First-principles data

monoclinic potassium triborate in #14; HSE06+D3; cell parameter a 9.224 Å; b 6.621 Å; c lattice constant 20.961 Å; ∠(a, c) 94.62 deg
stannite-type CCoTS; r2SCAN; mean atomic volume 19.4 A^3/atom; vs measured: volume 19.63 Å³/atom (diffraction)
cubic boron nitride in #216; RPBE (remark: without LO-TO splitting); highest phonon wavenumber at q = 0 (without LO–TO splitting) 1012 1/cm; vs measured: highest zone-centre phonon 1055 cm⁻¹ (zinc blende, UV Raman)
monoclinic manganese phosphorus trisulfide in #12; r2SCANh; calculated band-gap energy 2.96 eV; vs measured: optical gap 3.0 eV (monoclinic)
gallium(III) nitride; HSE06; shear modulus of a randomly oriented polycrystal 116 GPa; orientation-averaged Young's modulus 291 GPa; isotropic Poisson's ratio 0.256; stiffness matrix element C11 367 GPa; stiffness matrix element C12 133 GPa; stiffness matrix element C13 96.9 GPa; vs measured: shear modulus 120 GPa (isotropic average), Young's modulus 323 GPa (single crystal, 298 K), Poisson's ratio 0.255 (isotropic average of measured elastic constants), C11 390 GPa (wurtzite), C12 145 GPa (wurtzite), C13 106 GPa (wurtzite, single crystal, bulk)
DGG garnet; B3LYP; formation enthalpy -2.77 eV/atom
α-tungsten monoboride; revPBE+D3; formation enthalpy -0.47 eV/atom; vs measured: formation enthalpy -66.1 kJ/mol (tetragonal, 298 K)
double perovskite tricalcium tungstate; BLYP; formation enthalpy -2.98 eV/atom; vs measured: formation enthalpy -2933 kJ/mol (298 K)
C15 HfZn₂; PBE; speed of sound for longitudinal waves 4.29 km/s; transverse sound velocity vt 2.40 km/s; θD 312 K; vs measured: Debye temperature 289 K (cubic Laves phase, MgCu2 type, polycrystal, calorimetric, at 0 K, zero field)
cubic barium tin oxide; RPBE; mean atomic volume 15.0 A^3/atom; vs measured: volume 13.87 Å³/atom (diffraction)
cubic barium zinc tungstate in #225; revPBE; mean atomic volume 14.1 A^3/atom; vs measured: volume 13.37 Å³/atom (diffraction)
rhombohedral silver orthoperiodate in #167; optB86b-vdW; formation enthalpy -0.25 eV/atom
β-NaFeO2-type LGSe; HSE06; calculated band-gap energy 3.17 eV; vs measured: band gap 3.34 eV (single crystal, 298 K)
orthorhombic mercury(II) chloride in #62; B3LYP (remark: it relaxed far from the starting structure); calculated direct gap Eg^dir 4.73 eV; vs measured: optical gap 4.45 eV (300 K, optical absorption edge)
D022 VNi₃ in #139; PBE0; net spin moment 0.00 Bohr magnetons per atom
monoclinic Cl5 Pb2 Rb1 in #14; vdW-DF3-opt2; mean atomic volume 27.7 A^3/atom